Calculated properties

BaCuAuP (P4/nmm, no. 129) was studied in DFT-r2SCAN, where its Drude plasma energy ħΩ_p equals 4.14 eV, its rms band velocity at the Fermi level equals 5.81 ×10⁵ m/s, its ρ0λ product equals 20.3 ×10⁻¹⁶ Ω m², its lowest plasma frequency ωp equals 0.87 eV, its plasma frequency along the direction where it is highest equals 5.03 eV and its ρ0λ along the best axis equals 13.9 ×10⁻¹⁶ Ω m².

Sc₄Mg₅Zr₄ (I4/m, no. 87) was studied in DFT-r2SCAN, where its Drude plasma energy ħΩ_p equals 2.30 eV, its rms band velocity at the Fermi level equals 2.32 ×10⁵ m/s, its ρ0λ product equals 24.2 ×10⁻¹⁶ Ω m², its lowest plasma frequency ωp equals 1.95 eV, its plasma frequency along the direction where it is highest equals 2.86 eV and its ρ0λ along the best axis equals 17.0 ×10⁻¹⁶ Ω m².

Within DFT-r2SCAN, LaIr₂Zn₄ (P4₂/mnm, no. 136) is found to have a Drude plasma energy ħΩ_p of 4.52 eV, an rms band velocity at the Fermi level of 6.34 ×10⁵ m/s, a ρ0λ product of 16.4 ×10⁻¹⁶ Ω m², a lowest plasma frequency ωp of 4.11 eV, a plasma frequency along the direction where it is highest of 5.25 eV and a ρ0λ along the best axis of 12.3 ×10⁻¹⁶ Ω m².

Within DFT-r2SCAN, Fe₂Sb (I4/mmm, no. 139) is found to have a Drude plasma energy ħΩ_p of 3.41 eV, an rms band velocity at the Fermi level of 4.22 ×10⁵ m/s, a ρ0λ product of 19.9 ×10⁻¹⁶ Ω m², a lowest plasma frequency ωp of 2.24 eV, a plasma frequency along the direction where it is highest of 3.86 eV and a ρ0λ along the best axis of 15.9 ×10⁻¹⁶ Ω m².

Within DFT-r2SCAN, Sr₂PtAgIn₄ (Amm2, no. 38) is found to have a Drude plasma energy ħΩ_p of 4.30 eV, an rms band velocity at the Fermi level of 6.71 ×10⁵ m/s, a ρ0λ product of 19.2 ×10⁻¹⁶ Ω m², a lowest plasma frequency ωp of 3.79 eV, a plasma frequency along the direction where it is highest of 4.58 eV and a ρ0λ along the best axis of 17.7 ×10⁻¹⁶ Ω m².

Within DFT-r2SCAN, TiFePt14 (P4/mmm) is found to have a Drude plasma energy ħΩ_p of 4.70 eV, an rms band velocity at the Fermi level of 3.50 ×10⁵ m/s, a ρ0λ product of 9.12 ×10⁻¹⁶ Ω m², a lowest plasma frequency ωp of 4.12 eV, a plasma frequency along the direction where it is highest of 4.96 eV and a ρ0λ along the best axis of 8.65 ×10⁻¹⁶ Ω m².

VRuAg₂ (P4/nmm, no. 129) was studied in DFT-r2SCAN, where its Drude plasma energy ħΩ_p equals 5.00 eV, its rms band velocity at the Fermi level equals 5.50 ×10⁵ m/s, its ρ0λ product equals 11.8 ×10⁻¹⁶ Ω m², its lowest plasma frequency ωp equals 3.18 eV, its plasma frequency along the direction where it is highest equals 5.70 eV and its ρ0λ along the best axis equals 9.41 ×10⁻¹⁶ Ω m².

Within DFT-r2SCAN, MgPdAuGa (Pmmm, no. 47) is found to have a Drude plasma energy ħΩ_p of 8.02 eV, an rms band velocity at the Fermi level of 11.8 ×10⁵ m/s, a ρ0λ product of 9.15 ×10⁻¹⁶ Ω m², a lowest plasma frequency ωp of 7.42 eV, a plasma frequency along the direction where it is highest of 8.55 eV and a ρ0λ along the best axis of 8.56 ×10⁻¹⁶ Ω m².

Ti₆C₂O₂N (C2/m, no. 12) was studied in DFT-r2SCAN, where its Drude plasma energy ħΩ_p equals 3.53 eV, its rms band velocity at the Fermi level equals 3.26 ×10⁵ m/s, its ρ0λ product equals 14.3 ×10⁻¹⁶ Ω m², its lowest plasma frequency ωp equals 2.57 eV, its plasma frequency along the direction where it is highest equals 3.93 eV and its ρ0λ along the best axis equals 11.6 ×10⁻¹⁶ Ω m².

ScTi₂Ni₉ (P4/mmm, no. 123) was studied in DFT-r2SCAN, where its Drude plasma energy ħΩ_p equals 2.93 eV, its rms band velocity at the Fermi level equals 2.73 ×10⁵ m/s, its ρ0λ product equals 21.8 ×10⁻¹⁶ Ω m², its lowest plasma frequency ωp equals 2.74 eV, its plasma frequency along the direction where it is highest equals 3.02 eV and its ρ0λ along the best axis equals 21.3 ×10⁻¹⁶ Ω m².

La₂Pt₄AuAl₃ (P-4m2, no. 115) was studied in DFT-r2SCAN, where its Drude plasma energy ħΩ_p equals 3.81 eV, its rms band velocity at the Fermi level equals 5.39 ×10⁵ m/s, its ρ0λ product equals 19.1 ×10⁻¹⁶ Ω m², its lowest plasma frequency ωp equals 3.12 eV, its plasma frequency along the direction where it is highest equals 4.11 eV and its ρ0λ along the best axis equals 16.1 ×10⁻¹⁶ Ω m².

Within DFT-r2SCAN, Ca₂YCu₉ (P6₃/mmc, no. 194) is found to have a Drude plasma energy ħΩ_p of 3.58 eV, an rms band velocity at the Fermi level of 3.96 ×10⁵ m/s, a ρ0λ product of 17.2 ×10⁻¹⁶ Ω m², a lowest plasma frequency ωp of 3.35 eV, a plasma frequency along the direction where it is highest of 4.00 eV and a ρ0λ along the best axis of 14.2 ×10⁻¹⁶ Ω m².

Within DFT-r2SCAN, SrRuO3 (P63/mmc) is found to have a Drude plasma energy ħΩ_p of 1.88 eV, an rms band velocity at the Fermi level of 2.51 ×10⁵ m/s, a ρ0λ product of 36.8 ×10⁻¹⁶ Ω m², a lowest plasma frequency ωp of 1.64 eV, a plasma frequency along the direction where it is highest of 1.99 eV and a ρ0λ along the best axis of 30.5 ×10⁻¹⁶ Ω m². As measured, SrRuO3 (Pnma) has a plasma energy of 3.41 eV (film, Drude-Lorentz fit to ellipsometry).

Within r²SCAN+rVV10, Ba₄MnAs₄ (P4₂/nmc, no. 137) is found to have a Drude plasma energy ħΩ_p of 0.94 eV, an rms band velocity at the Fermi level of 1.85 ×10⁵ m/s, a ρ0λ product of 113 ×10⁻¹⁶ Ω m², a lowest plasma frequency ωp of 0.68 eV, a plasma frequency along the direction where it is highest of 1.05 eV and a ρ0λ along the best axis of 93.4 ×10⁻¹⁶ Ω m².

TaCrP₄ (Cm, no. 8) was studied in DFT-r2SCAN, where its Drude plasma energy ħΩ_p equals 1.34 eV, its rms band velocity at the Fermi level equals 2.09 ×10⁵ m/s, its ρ0λ product equals 62.6 ×10⁻¹⁶ Ω m², its lowest plasma frequency ωp equals 1.22 eV, its plasma frequency along the direction where it is highest equals 1.54 eV and its ρ0λ along the best axis equals 51.0 ×10⁻¹⁶ Ω m².

Within r²SCAN+U, Ba₃Ti₂O₆ (I4/mmm, no. 139) is found to have a Drude plasma energy ħΩ_p of 1.88 eV, an rms band velocity at the Fermi level of 3.86 ×10⁵ m/s, a ρ0λ product of 54.4 ×10⁻¹⁶ Ω m², a lowest plasma frequency ωp of 0.06 eV, a plasma frequency along the direction where it is highest of 2.30 eV and a ρ0λ along the best axis of 36.3 ×10⁻¹⁶ Ω m².

Within DFT-r2SCAN, AgZn₂Ga₄ (P1, no. 1) is found to have a Drude plasma energy ħΩ_p of 5.32 eV, an rms band velocity at the Fermi level of 8.01 ×10⁵ m/s, a ρ0λ product of 14.9 ×10⁻¹⁶ Ω m², a lowest plasma frequency ωp of 4.44 eV, a plasma frequency along the direction where it is highest of 6.13 eV and a ρ0λ along the best axis of 11.6 ×10⁻¹⁶ Ω m².

Ca₄Ag₅Zn₂ (P2/m, no. 10) was studied in DFT-r2SCAN, where its Drude plasma energy ħΩ_p equals 4.69 eV, its rms band velocity at the Fermi level equals 6.57 ×10⁵ m/s, its ρ0λ product equals 15.8 ×10⁻¹⁶ Ω m², its lowest plasma frequency ωp equals 4.11 eV, its plasma frequency along the direction where it is highest equals 5.10 eV and its ρ0λ along the best axis equals 14.2 ×10⁻¹⁶ Ω m².

Within DFT-r2SCAN, Sr3Ag (Cmcm) is found to have a Drude plasma energy ħΩ_p of 2.95 eV, an rms band velocity at the Fermi level of 3.74 ×10⁵ m/s, a ρ0λ product of 22.6 ×10⁻¹⁶ Ω m², a lowest plasma frequency ωp of 2.65 eV, a plasma frequency along the direction where it is highest of 3.25 eV and a ρ0λ along the best axis of 18.6 ×10⁻¹⁶ Ω m².

Within r²SCAN+rVV10, La₂GaAs (Cmcm, no. 63) is found to have a Drude plasma energy ħΩ_p of 2.14 eV, an rms band velocity at the Fermi level of 3.19 ×10⁵ m/s, a ρ0λ product of 36.8 ×10⁻¹⁶ Ω m², a lowest plasma frequency ωp of 0.65 eV, a plasma frequency along the direction where it is highest of 2.72 eV and a ρ0λ along the best axis of 24.7 ×10⁻¹⁶ Ω m².

Within DFT-r2SCAN, ZrCu₄Al₂ (P2₁/m, no. 11) is found to have a Drude plasma energy ħΩ_p of 3.43 eV, an rms band velocity at the Fermi level of 3.91 ×10⁵ m/s, a ρ0λ product of 17.7 ×10⁻¹⁶ Ω m², a lowest plasma frequency ωp of 2.68 eV, a plasma frequency along the direction where it is highest of 4.01 eV and a ρ0λ along the best axis of 13.0 ×10⁻¹⁶ Ω m².

LaPt₂SnSb (P4/nmm, no. 129) was studied in DFT-r2SCAN, where its Drude plasma energy ħΩ_p equals 4.56 eV, its rms band velocity at the Fermi level equals 6.76 ×10⁵ m/s, its ρ0λ product equals 17.5 ×10⁻¹⁶ Ω m², its lowest plasma frequency ωp equals 3.95 eV, its plasma frequency along the direction where it is highest equals 4.84 eV and its ρ0λ along the best axis equals 15.7 ×10⁻¹⁶ Ω m².

Zr6BP2 (P-62m) was studied in DFT-r2SCAN, where its Drude plasma energy ħΩ_p equals 2.39 eV, its rms band velocity at the Fermi level equals 4.41 ×10⁵ m/s, its ρ0λ product equals 39.2 ×10⁻¹⁶ Ω m², its lowest plasma frequency ωp equals 1.42 eV, its plasma frequency along the direction where it is highest equals 3.62 eV and its ρ0λ along the best axis equals 17.6 ×10⁻¹⁶ Ω m².

BaIrP (P2₁3, no. 198) was studied in DFT-r2SCAN, where its Drude plasma energy ħΩ_p equals 2.41 eV, its rms band velocity at the Fermi level equals 4.30 ×10⁵ m/s and its ρ0λ product equals 37.8 ×10⁻¹⁶ Ω m².